DFT results

When As5In6Sb (P3m1) is calculated with PET-OMat-S (machine-learned potential), the volume is 31 Å³/atom.
We ran PET-OMAD-S (machine-learned potential) on Ba2ISb (P4/mmm) and found that its volume is 43 Å³/atom.
We ran optB86b-vdW on Cd2SeTe3Zn2 (C2) (remark: doubtful: it includes the strain energy of another functional's geometry) and found that its energy of formation is -0.4 eV/atom.
When Cl4CsLa (R-3m) (pressurized to 1.5 GPa) is calculated with SevenNet-0 (machine-learned potential), the volume is 33 Å³/atom.
When AlC3Nb4 (P63/mmc) is calculated with PET-OMAD-S (machine-learned potential), the energy of formation is -0.6 eV/atom.
When GePtSiV (Pm) is calculated with PET-OMat-S (machine-learned potential), the bulk modulus is 146 GPa.
When O9Pb3SnTi2 (Cm) (uniaxial strain ∥ [001]: -1%) is calculated with WC, the computed smallest direct gap is 2.133 eV.
We ran PBEsol on CdHg2O6Zn3 (Cm) (biaxially strained by -1.5% in the (100) plane) and found that its longest distance from Cd to its first shell of neighbours is 2.230 Å and its strain normal to the (100) plane is 1.650 %.
We ran PBEsol on Cd2Mg2NiZn (F222) (+2% strain along [100], no Poisson relaxation) and found that its density of states within about 0.4 eV of the Fermi level is 0.310 states/eV per atom, its energy relative to the unstrained cell is 1.573 meV/atom and its uniaxial stress, positive in tension is 1.883 GPa.
When BaMg14Ga (Amm2) is calculated with LDA, the computed band gap is 0.0 eV.
When InO3Sc (R3c) (pressurized to 15 GPa) is calculated with PBEsol, the change in volume is -7.255 %.
We ran PET-OMAD-S (machine-learned potential) on Pt5Ta3W2 (P4/mmm) and found that its volume is 15 Å³/atom.
When cubic Br3CsSn (+2% strain along [110], no Poisson relaxation) is calculated with PBE (remark: without LO-TO splitting), the top optical phonon is 45 cm-1.
When Ti3VO6 (R3) (+2.25% uniaxial strain along [11-20], other dimensions held) is calculated with MACE-MPA-0 (machine-learned potential), the energy relative to the unstrained cell is 4.497 meV/atom and the uniaxial stress, positive in tension is 5.944 GPa.
We ran PBE on AlNbO4 (P21/c) and found that its computed smallest direct gap is 2.163 eV.
When S5SeZn6 (P-4m2) is calculated with PBEsol, the computed smallest direct gap is 1.842 eV.
When Co3Fe3Ni2 (Pmmm) (pressurized to 4 GPa) is calculated with PBEsol, the net moment is 1.6 μB/atom.
When Dy3FeGe2 (Pnma) is calculated with PBE, the energy of formation is -0.6 eV/atom.
We ran r²SCAN+rVV10 on CrInO3 (R3c) and found that its mean electron mass is 0.39 m_e.
We ran CHGNet 0.3.0+D3(BJ) (machine-learned potential) on HfO2 (Pca21) (uniaxial strain ∥ [100]: +3%) and found that its volume is 11 Å³/atom. Experiment gives unstrained HfO2 (P21/c) a volume of 11.53 Å³/atom (diffraction).
We ran GFN1-xTB (tight binding) on α-Ti (P63/mmc) (at 4 GPa) and found that its volume is 18 Å³/atom. As measured, Ti (P63/mmc) at ambient pressure has a volume of 17.64 Å³/atom (diffraction).
We ran PET-OMAD-S (machine-learned potential) on Al3Cu (P4/mmm) and found that its elastic Debye temperature is 418.5 K.
When wurtzite FLi (biaxially strained by -2% in the (11-20) plane) is calculated with PBE0@PBE, the computed smallest direct gap is 10.68 eV. In experiments on unstrained FLi (Fm-3m), the band gap is 13.7 eV (single crystal, direct).
When CN3Zr6 (R3) (uniaxial strain ∥ [0001]: +1.5%) is calculated with PBE, the volume is 15 Å³/atom.
When O6SnSr2Zr (I4/m) (biaxially strained by -1% in the (110) plane) is calculated with rigid-ion Morse (force field), the volume is 14 Å³/atom.
We ran PBEsol on NbO4W (Cmmm) and found that its energy of formation is -2.3 eV/atom.
When Pd2Si2Y (I4/mmm) is calculated with PBE, the resistivity times mean free path, ρλ (along c) is 7.636 10⁻¹⁶ Ω m².
We ran AM05 on hexagonal-diamond Ge (P63/mmc) (+2.4% shear strain between [11-20] and [0001]) and found that its lowest optical phonon at the zone centre (negative if imaginary) is 44.16 cm⁻¹.
We ran PBE on AsBiGaIn (Pmm2) (remark: without LO-TO splitting) and found that its top optical phonon is 199 cm-1.
We ran PBE+D3(BJ) on BiSb3Te6 (R3m) and found that its volume is 32 Å³/atom.
When AlInO6Zn3 (R3m) is calculated with PBE+rVV10L, the computed smallest direct gap is 1.337 eV.
When MoSi4Ti3 (Pm) is calculated with r²SCAN, the lattice constant a is 4.958 Å, the lattice constant b is 3.651 Å, the lattice constant c is 6.417 Å, the density is 5.031 g/cm³, the mean distance to the nearest neighbour is 2.463 Å and the β of the conventional cell is 90.61 °.